Simulation summary

Formula; Space group; Case; Functional; Remark; Result; experimental value
rhombohedral Pb₃Cd₂S₅; No. 160; -; HSE06 hybrid DFT; -; calculated minimum direct band gap 1.720 eV; -
SeS; P1; +3% biaxial strain in the (001) plane; DSH; -; calculated minimum direct band gap 3.726 eV; -
trigonal MgPb₃Sn₂S₆; No. 156; (0001)-plane biaxial strain: -1%; HSE06 hybrid DFT; doubtful: the gap is so narrow that the bands may be crossed or inverted; calculated minimum direct band gap 0.512 eV; -
KH2PO3Se; Cm; +1.2% shear strain between [100] and [010]; r2SCAN meta-GGA; -; calculated minimum direct band gap 4.626 eV; -
rhombohedral La₂GeCl₂; No. 166; -; rev-vdW-DF2; -; calculated minimum direct band gap 0.457 eV; -
tetragonal CsRbPdH₄; No. 119; -; DFT-LDA; -; calculated minimum direct band gap 2.425 eV; -
NaO2Cl; C2/c; -; DSH; -; calculated minimum direct band gap 6.960 eV; -
monoclinic Al₂B₄As₃PSb₂; No. 8; -; r2SCANh+SOC; -; calculated minimum direct band gap 1.171 eV; -
tetragonal ZnAl₂SnN₄; No. 121; -; DD-r2SCANH; -; calculated minimum direct band gap 3.294 eV; -
SnBiSbTe4; P21/m; on the lattice of GeBiSbTe4; rev-vdW-DF2; doubtful: the gap is so narrow that the bands may be crossed or inverted; calculated minimum direct band gap 0.143 eV; -
Li2AgF3; P-3m1; at 4.5 GPa; r2SCANh; -; "calculated minimum direct band gap 3.934 eV; optical transition energy (median) 12.10 eV"; -
YGaO3; P4mm; -; TASK; -; calculated minimum direct band gap 5.441 eV; -
trigonal W₃Se₂Te₄; No. 156; -0.8% uniaxial deformation along [1-100]; rev-vdW-DF2; -; calculated minimum direct band gap 0.506 eV; -
trigonal BaAl₂Hf₂O₈; No. 147; in the unit cell of BaAl₂Ti₂O₈; GW (G₀W₀@PBEsol); -; calculated minimum direct band gap 6.340 eV; -
monoclinic Mg₂Ta₂O₇; No. 12; -; B3LYP; -; calculated minimum direct band gap 5.864 eV; -
Y2Ag2ZrSnS8; C2/m; -; HSE06 hybrid DFT; -; calculated minimum direct band gap 0.900 eV; -
Ge2SeTe; P21/m; +3.38% shear strain between [100] and [010]; HSE06@PBE; doubtful: the k-points may have missed a band edge, or a crossing of bands; calculated minimum direct band gap 0.468 eV; -
trigonal Pb₄Mg₂Se₅Te; No. 164; (11-20)-plane biaxial strain: -1.2%; DFT (PBEsol); -; calculated minimum direct band gap 0.210 eV; -
BeHg2Zn2S5; C2221; -; HSE12s; -; calculated minimum direct band gap 1.843 eV; -
Cs5CuAs2; R-3m; -; r2SCAN meta-GGA; -; calculated minimum direct band gap 1.401 eV; -
monoclinic Cu₂CdGeS₂Se₂; No. 5; -; HSE12; -; calculated minimum direct band gap 1.652 eV; -
monoclinic MgSc₂Se₂S₂; No. 5; -; DD-r2SCANH; -; calculated minimum direct band gap 3.817 eV; -
monoclinic copper germanium sulfide; -; +2.25% shear, axes [001] and [010]; r2SCAN meta-GGA; -; calculated minimum direct band gap 0.445 eV; unstrained Cu2GeS3 (Cc): band gap = 1.59 eV (exciton photoluminescence)
cubic PbSrBiSbO₆; No. 216; -; vdW-DF-cx; -; calculated minimum direct band gap 1.851 eV; -
monoclinic Rb₃Nb₂S₁₁; No. 15; in the unit cell of K₃Nb₂S₁₁; DFT (PBEsol); -; calculated minimum direct band gap 1.449 eV; -
Zr2SnS2Se4; P3m1; -; vdW-DF-cx; -; calculated minimum direct band gap 0.946 eV; -
ZnHgSSe; P3m1; -; GLLB-SC; -; calculated minimum direct band gap 1.017 eV; -
orthorhombic CsCaI₃ (cesium calcium iodide); No. 63; in the unit cell of CsPbI₃; HSE06 hybrid DFT; -; calculated minimum direct band gap 4.617 eV; -
rhombohedral LaCdGeI; No. 166; -; r2SCAN+D3(BJ); -; calculated minimum direct band gap 1.271 eV; -
tetragonal perovskite sodium tantalate; -; -; HSE06@PBE; -; calculated minimum direct band gap 4.548 eV; NaTaO3 (orthorhombic, Pnma): band gap = 4.1 eV (direct)
monoclinic GeBr₄ (germanium tetrabromide); No. 15; pressure: 8 GPa; HSE06+D3; -; "calculated minimum direct band gap 3.917 eV; reciprocal of the direction-averaged inverse hole effective mass 0.602 m₀"; -
K2MgGeS4; I-42m; -; B1WC; -; calculated minimum direct band gap 4.144 eV; -